Computed values

DFT-LDA run on Ba3Zr2PbO9 (P-3m1) (remark: doubtful: it includes the strain energy of another functional's geometry) finished: formation energy from the elements = -3.2 eV atom⁻¹
PET-MAD-S 1.6 (machine-learned potential) run on CaSn2S3 (P-3m1) finished: formation energy from the elements = -1.1 eV atom⁻¹
WC run on Pb5CdS6 (P-3m1) (remark: doubtful: it includes the strain energy of another functional's geometry) finished: formation energy from the elements = -0.5 eV atom⁻¹
PET-OMat-S (machine-learned potential) run on RuCu8 (I4/mmm) finished: formation energy from the elements = 0.1 eV atom⁻¹
DFT-LDA run on La4Pt3O8 (I4/mmm) (remark: doubtful: it includes the strain energy of another functional's geometry) finished: formation energy from the elements = -2.5 eV atom⁻¹
DFT-LDA run on BaZnBO3F (P-6) finished: formation energy from the elements = -3.1 eV atom⁻¹
HSE06+D3(BJ) run on Nb2MoS6 (Cm) finished: formation energy from the elements = -1.2 eV atom⁻¹
hybrid DFT (HSE06) run on BaCa2PSb (P4mm) finished: formation energy from the elements = -1.2 eV atom⁻¹
MACE-MPA-0 (machine-learned potential) run on ordered Cd0.5Zn0.5S (Cm) finished: formation energy from the elements = -0.7 eV atom⁻¹
PET-OMAD-S (machine-learned potential) run on Cd5PbSe6 (C2/m) finished: formation energy from the elements = -0.5 eV atom⁻¹
MACE-MPA-0 (machine-learned potential) run on K2MgC2O6 (R-3m) finished: formation energy from the elements = -2.1 eV atom⁻¹
TPSS run on Ni4AuAl3 (P4/mmm) (remark: doubtful: it includes the strain energy of another functional's geometry) finished: formation energy from the elements = -0.5 eV atom⁻¹
RPA@r2SCAN run on Rh3CuAl4 (P4/mmm) finished: formation energy from the elements = -0.9 eV atom⁻¹
AM05 run on Ba2SrCaS4 (P2/m) finished: formation energy from the elements = -2.0 eV atom⁻¹
r2SCAN+SOC run on Mg2Au3Zn3 (Amm2) (remark: doubtful: it includes the strain energy of another functional's geometry) finished: formation energy from the elements = -0.3 eV atom⁻¹
DFT-LDA run on IrRuPt2O8 (Immm) (remark: doubtful: it includes the strain energy of another functional's geometry) finished: formation energy from the elements = -1.1 eV atom⁻¹
DFT-LDA run on CdSn2I6 (C2/m) (remark: doubtful: it includes the strain energy of another functional's geometry) finished: formation energy from the elements = -0.8 eV atom⁻¹
DFT-LDA run on TiPd5Si4 (P4/mmm) (remark: doubtful: it includes the strain energy of another functional's geometry) finished: formation energy from the elements = -0.4 eV atom⁻¹
HSE06+D3(BJ) run on AuPSeS (P1) finished: formation energy from the elements = -0.1 eV atom⁻¹
hybrid DFT (HSE06) run on YScB4 (P6/mmm) finished: formation energy from the elements = -0.8 eV atom⁻¹
MS-B86bl run on HfRhPtAu (Pmmm) finished: formation energy from the elements = -0.9 eV atom⁻¹
r2SCAN-L run on TiNbCN (P-3m1) finished: formation energy from the elements = -1.0 eV atom⁻¹
DFT-LDA run on Au2O3 (Fdd2) finished: formation energy from the elements = -0.3 eV atom⁻¹ [measured: formation enthalpy -13 kJ/mol (by differential scanning calorimetry)]
DFT (PBEsol) run on In3AlGa2P5Bi (Cm) finished: formation energy from the elements = -0.2 eV atom⁻¹